{"compound": "TaNO", "space_group": "No. 12", "system": "+1.6% uniaxial deformation along [100], cell otherwise fixed", "method": "GGA-PBEsol", "calculated smallest direct gap [eV]": 2.365, "experiment": "unstrained TaNO (C2/m): smallest direct gap = 2.59 eV (powder, optical)"}
{"compound": "CoAuCs2F6", "space_group": "No. 225", "method": "GGA-PBEsol", "remark": "doubtful", "unit-cell parameter a [Å]": 8.606, "mean distance d_avg of the 6 nearest atoms from the Au site [Å]": 2.420}
{"compound": "HgCd2S2Se", "space_group": "No. 156", "system": "(0001)-plane biaxial strain: +1.6%, cell clamped out of plane", "method": "HSE06@PBE", "calculated band gap [eV]": 0.90}
{"compound": "alpha-plumbous oxide", "space_group": "No. 129", "system": "(001) plane strained biaxially by -1.5%", "method": "rVV10", "min. optical phonon freq. at Γ (imag. as negative) [1/cm]": 82.44}